Computed values

compound  space group  case  expt.  theory  remark  result
SiS₂ (silicon disulfide)  P4₂/mnm, #136  -  SiS2 (I-42d): volume 21.34 Å³/atom (diffraction)  LDA  -  volume 17 Å³/atom
CrTaO₄ (chromium tantalate)  Pmn2₁, #31  moments aligned ferromagnetically  -  r2SCANh  -  largest spin moment on one atom 2.364 μB
Na₃CuBr₄  P4̄3m, #215  -  -  MACE-MPA-0 (machine-learned potential)  -  formation energy -1.3 eV/atom
Ga₂AlP₃  Cmc2₁, #36  biaxially strained by +0.8% in the (100) plane  -  PET-OMat-S (machine-learned potential)  -  volume 21 Å³/atom
ZrTiN₂  R3̄m, #166  -  -  PBE  -  volume 11 Å³/atom
A15 vanadium-gallium  -  -  -  LDA  -  net magnetic moment 0.0 μB/atom
β-silver telluride  -  biaxially strained by -0.8% in the (010) plane  -  PBE  doubtful  density of states within about 0.4 eV of the Fermi level 0.077 states/eV per atom
TiMn₂Bi  I4/mcm, #140  -  -  PBE  -  largest spin moment on one atom 3.170 μB
TaNb₃As₂P₂  Cm, #8  -  -  TPSS  doubtful: it includes the strain energy of another functional's geometry  formation energy -0.8 eV/atom
SnCoO2  Pmmm  -  -  SevenNet-l3i5 (machine-learned potential)  doubtful  volume 12 Å³/atom
ZrSiO4  F-43m  -  ZrSiO4 (zircon, I41/amd): shear modulus 109 GPa (single crystal, 298 K, isotropic average, nonmetamict), Young's modulus 195 GPa (298 K)  PBEsol  -  shear modulus (Hill average) 20.32 GPa; Young's modulus (Hill average) 57.35 GPa; elastic constant C11 125.5 GPa; elastic constant C12 98.83 GPa; elastic constant C44 26.98 GPa
Ga₄Se₃S  P3m1, #156  biaxially strained by +2% in the (0001) plane  -  PBE+D3(BJ)  -  strain normal to the (0001) plane -1.317 %
La₂GaAlO₆  P4/mmm, #123  -  -  PBE  -  volume 12 Å³/atom
Al5P3As2  R3m  -  -  GFN1-xTB (tight binding)  -  lowest optical phonon at the zone centre (negative if imaginary) 45.96 cm⁻¹
Sb2Se3  -  sheet, +1% biaxial strain in its plane  -  PBE  -  electron affinity 4.5 eV
PbSiGe₂  Pmm2, #25  +0.8% strain applied along the [100] axis  -  PBE  -  density of states within about 0.2 eV of the Fermi level 0.089 states/eV per atom; energy relative to the unstrained cell 0.395 meV/atom; uniaxial stress, positive in tension 0.581 GPa
WMoO₆  P4mm, #99  biaxially strained by -1.2% in the (001) plane  -  PET-OMat-S (machine-learned potential)  -  volume 14 Å³/atom
SnGeTe₂  Pmn2₁, #31  biaxially strained by -0.8% in the (010) plane  -  rVV10  -  volume 32 Å³/atom
YGaAl2N4  C2/m  +1% uniaxial strain along [100], other dimensions held  -  PBEsol  -  hole mass (harmonic mean over directions) 0.454 m_e; energy relative to the unstrained cell 1.367 meV/atom; uniaxial stress, positive in tension 4.494 GPa
Fe₂CoNiB₂  Cm, #8  -  -  PBE  -  density of states within about 0.2 eV of the Fermi level 0.909 states/eV per atom; spin polarisation near the Fermi level -42.17 %; largest spin moment on one atom 1.999 μB
Hf₃Zr₃C₄  P3m1, #156  -  -  MACE-MPA-0 (machine-learned potential)  -  lowest optical phonon at the zone centre (negative if imaginary) -31.89 cm⁻¹
Ga2BP3  Imm2  -  -  GLLB-SC  -  hole mass (harmonic mean over directions) 0.258 m_e
Sn₂GeSi  P2₁/m, #11  -  -  HSE06  -  computed band gap 0.5 eV
AuScCl₄  C2/m, #12  -  -  PBE+D3(BJ)  doubtful  mean electron effective mass 1.27 m_e
hexagonal gallium phosphide  -  -  GaP (wurtzite, P63mc): band gap 2.13 eV (nanostructure, 4 K)  SCAN  -  computed band gap 1.8 eV
MgZnO2  Cm  Cm order with 44% unlike pairs  -  TPSS  doubtful: it includes the strain energy of another functional's geometry  formation energy -2.1 eV/atom
filled skutterudite EuOs₄Sb₁₂  -  +1% strain applied along the [111] axis  unstrained EuOs4Sb12 (Im-3): a = 9.325 Å (single crystal, 296 K, single-crystal X-ray diffraction)  PBE  -  lattice constant a 9.444 Å; density 9.360 g/cm³; mean distance to the nearest neighbour 2.707 Å; shortest distance from Sb to its first shell of neighbours 2.655 Å; longest distance from Sb to its first shell of neighbours 3.023 Å; mean transverse strain -0.320 %
Ti₃Ir₃GeSi₂  P6̄, #174  -  -  PBEsol  -  lattice constant a 6.329 Å; lattice constant c 3.758 Å; density 10.81 g/cm³; mean distance to the nearest neighbour 2.486 Å; shortest distance from Si to its first shell of neighbours 2.388 Å; longest distance from Si to its first shell of neighbours 2.666 Å
W2SSe3  P3m1  -  -  PBE+D3(BJ)  -  formation energy -0.6 eV/atom
Mo₂SSe₃  Imm2, #44  biaxially strained by -1% in the (010) plane  -  LDA  -  computed band gap 0.7 eV
In2Ga3AlP6  Cm  +0.8% biaxial strain in the (100) plane  -  PET-MAD-S 1.6 (machine-learned potential)  -  energy relative to the unstrained cell 1.387 meV/atom; mean in-plane stress, positive in tension 1.226 GPa
Hf₂ZrSi₃N₈  P1, #1  -  -  r2SCAN+D3(BJ)-ATM  doubtful: it includes the strain energy of another functional's geometry  formation energy -1.4 eV/atom